DFT results

Task: estimate the r2SCAN meta-GGA result for HfMgNiZn in #216.
Answer: bulk modulus 116 GPa

Task: estimate the r²SCAN+rVV10 result for C$_{2}$H$_{10}$Ce$_{2}$F$_{10}$N$_{2}$ in #15.
Answer: bulk modulus 57 GPa

Q: What does r2SCAN meta-GGA give for Ni$_{8}$Te in #139?
A: The bulk modulus is 188 GPa.

Task: estimate the r²SCAN+rVV10 result for AlBiCu$_{2}$Se$_{4}$ in #121.
Answer: bulk modulus 63 GPa

Task: estimate the r2SCAN meta-GGA result for P$_{4}$SY$_{5}$ in #87.
Answer: bulk modulus 92 GPa

Q: What does r2SCAN meta-GGA give for ordered Hf$_{0.25}$Ti$_{0.75}$C in #221?
A: The bulk modulus is 253 GPa.

Task: estimate the r2SCAN meta-GGA result for BaPtGa6 in P4/mmm.
Answer: bulk modulus 75 GPa

Task: estimate the r2SCAN meta-GGA result for FeGa$_{2}$Ta$_{3}$Zr$_{3}$ in #189.
Answer: bulk modulus 152 GPa

Q: What does r2SCAN meta-GGA give for InRuSc$_{3}$ in #69?
A: The bulk modulus is 78 GPa.

Q: What does r2SCAN meta-GGA give for Sr8RhPdAu2 in P2/m, no. 10?
A: The bulk modulus is 23 GPa.

Task: estimate the r2SCAN meta-GGA result for P$_{2}$RuV in #26.
Answer: bulk modulus 178 GPa

Task: estimate the r2SCAN meta-GGA result for Ba$_{2}$BiCu$_{4}$O$_{8}$ in #65.
Answer: bulk modulus 117 GPa

Task: estimate the r2SCAN meta-GGA result for Sr2Ag3ZnSn4 in P-4m2.
Answer: bulk modulus 57 GPa

Q: What does r²SCAN+rVV10 give for Ge2TeSe in Pm?
A: The bulk modulus is 38 GPa.
Measurements on Ge2TeSe (alloy, R3m) find a bulk modulus of 43 GPa (synchrotron powder XRD in a diamond anvil cell).

Task: estimate the r²SCAN+rVV10 result for As$_{2}$La$_{4}$SbSe in #10.
Answer: bulk modulus 69 GPa

Q: What does r2SCAN meta-GGA give for CaGe$_{2}$In$_{3}$La$_{2}$Pd in #38?
A: The bulk modulus is 67 GPa.

Task: estimate the r²SCAN+rVV10 result for C20H15AuN2Sn in C2/c.
Answer: bulk modulus 15 GPa

Q: What does r2SCAN meta-GGA give for Ca$_{3}$Ge$_{4}$Ni$_{4}$ in #217?
A: The bulk modulus is 96 GPa.

Q: What does r²SCAN+U give for Nb9WO25 in C2?
A: The bulk modulus is 162 GPa.

Task: estimate the r2SCAN meta-GGA result for Re$_{4}$Si$_{2}$Th in #58.
Answer: bulk modulus 231 GPa

Task: estimate the r²SCAN+rVV10 result for AgC4N3 in Ima2.
Answer: bulk modulus 29 GPa

Task: estimate the r²SCAN+rVV10 result for C5H4MnN2O5 in P21.
Answer: bulk modulus 27 GPa

Q: What does r2SCAN meta-GGA give for BaCa3Pd in Pm-3m?
A: The bulk modulus is 24 GPa.

Q: What does r2SCAN meta-GGA give for Cu$_{5}$Sc$_{4}$Ti in #123?
A: The bulk modulus is 102 GPa.